With PBEsol, we obtain for HgBe3S2Se2 (space group Pmm2) (remark: doubtful) a hole effective mass (harmonic mean over directions) of 0.628 m0. Calculations on Au3SnBiSb (space group Cmcm) with r2SCAN yield a calculated density of 11.97 g/cm³, a nearest-neighbor distance averaged over all atoms of 2.837 angstrom, a unit-cell parameter a of 5.767 angstrom, a lattice constant b of 17.34 angstrom, a lattice constant c of 5.774 angstrom and an average distance from Sb to its 6 nearest neighbors of 2.865 angstrom. Calculations on Ta2MoWS8 (space group P1) with r²SCAN+D3(BJ) yield a volume of 18.5 Å³/atom. With BLYP, we obtain for Mg4S5O3 (space group R3) a heat of formation of -1.31 eV/atom. Calculations on ordered Mg0.5Zn0.5Se (space group Pmn21) with PBEsol yield a bulk modulus B0 of 42 GPa. With HSE06, we obtain for MgZn2In2Se6 (space group P1) (+2% biaxial strain in the (100) plane, other dimensions held) a lowest optical-branch frequency at the BZ center (negative for an imaginary mode) of 48.54 cm-1. With r2SCAN, we obtain for Pd3Cu (space group P4/mmm) a unit-cell parameter a of 2.734 angstrom, a lattice constant c of 7.543 angstrom, a calculated density of 11.27 g/cm³, a nearest-neighbor distance averaged over all atoms of 2.644 angstrom and an average distance from Pd to its 12 nearest neighbors of 2.733 angstrom. With r2SCAN, we obtain for Ba2SeF2 (space group I4/mmm) (remark: without LO-TO splitting) a maximum zone-center phonon frequency (no LO-TO splitting) of 270 cm-1. Calculations on TiNbCu2 (space group P4/mmm) with r²SCAN+D3(BJ) yield a volume of 14.0 Å³/atom. Calculations on Cd2Zn5S5Te2 (space group R3m) with HSE06 yield a computed electronic band gap of 1.03 eV. Calculations on HfTiIr4Zn2 (space group P4/mmm) with PET-OMat-S (machine-learned potential) yield a bulk modulus B0 of 211 GPa. Calculations on ZrPdIn2 (space group P4/mmm) with r2SCAN yield a volume of 19.7 Å³/atom. With r²SCAN+rVV10, we obtain for CdLaZnIn2 (space group I4mm) a heat of formation of -0.47 eV/atom. Calculations on MgCd2S3 (space group P3m1) (biaxially strained by +2.4% in the (0001) plane) with PBEsol (remark: without LO-TO splitting) yield a maximum zone-center phonon frequency (no LO-TO splitting) of 346 cm-1. With WC, we obtain for Ta2ZnGa3 (space group R-3m) (remark: doubtful: it includes the strain energy of another functional's geometry) a heat of formation of -0.15 eV/atom. With r2SCAN, we obtain for Zn4SSeTe2 (space group Cm) (-1.5% uniaxial strain along [010]) (remark: without LO-TO splitting) a maximum zone-center phonon frequency (no LO-TO splitting) of 297 cm-1. Calculations on MgCdSTe (space group R3m) with DD-r²SCANH yield a computed lowest direct band-gap energy E_dir of 2.050 eV. With HSE06, we obtain for Ti2Pt2Ni2InAl (space group P-4m2) a volume of 14.6 Å³/atom. With MACE-MPA-0 (machine-learned potential), we obtain for In6N2P2SbAs (space group P1) a heat of formation of -0.03 eV/atom. With optB88-vdW, we obtain for GaAlBSb3 (space group C2221) (remark: doubtful: it includes the strain energy of another functional's geometry) a heat of formation of 0.08 eV/atom. With PBEsol, we obtain for K2Li2Cd2Se3S (space group C2) a bulk modulus B0 of 25 GPa. With vdW-DF2, we obtain for Ag3Al5 (space group P2/m) a computed electronic band gap of 0.00 eV. Calculations on In2BP3 (space group I-4m2) (biaxially strained by -3.6% in the (001) plane) with PBEsol yield a lowest optical-branch frequency at the BZ center (negative for an imaginary mode) of 42.11 cm-1. Calculations on LaScAuSi2 (space group I-4m2) with r²SCAN-L (remark: doubtful: it includes the strain energy of another functional's geometry) yield a heat of formation of -0.74 eV/atom. Calculations on ordered Ba0.75Ca0.25 (space group Cmmm) with r²SCAN+SOC yield a N(E) within ~0.2 eV of EF of 1.246 states/eV per atom. With AM05, we obtain for AlRhF6 (space group R-3) a Hill shear modulus of 48.53 GPa, a polycrystalline Young's modulus (Hill) of 115.7 GPa, an ω_max(Γ) of the simulation cell of 644.0 cm-1, a transverse wave speed cT in a polycrystalline solid of 3.271 km/s and a Debye temperature ΘD from the average sound velocity of 480.6 K. Calculations on monoclinic Cu2SiS3 (space group Cc) with GW (G0W0 from r²SCAN) yield a computed lowest direct band-gap energy E_dir of 1.924 eV. When it is measured, the band gap is 2.56 eV (powder). Calculations on Sc2Hf2O7 (space group C2/m) with PBEsol yield a total (electronic + ionic) dielectric constant of 15.0. Calculations on BaLa2ZnSe5 (space group I4/mcm) with PBEsol yield a me* of 0.41 m0. Calculations on LaSF (space group Pnma) with PET-OMat-S+D3(BJ) (machine-learned potential) yield an average lattice thermal conductivity at 300 K of 4.981 W/m-K and an isotropic average of the lattice thermal conductivity tensor at 300 K in the absence of isotopic disorder of 4.984 W/m-K. With LDA, we obtain for Mg2SeTe (space group I-42d) a heat of formation of -1.03 eV/atom. Calculations on InGaAl2Sb4 (space group I-4) with PET-OMat-S (machine-learned potential) yield a volume of 31.7 Å³/atom.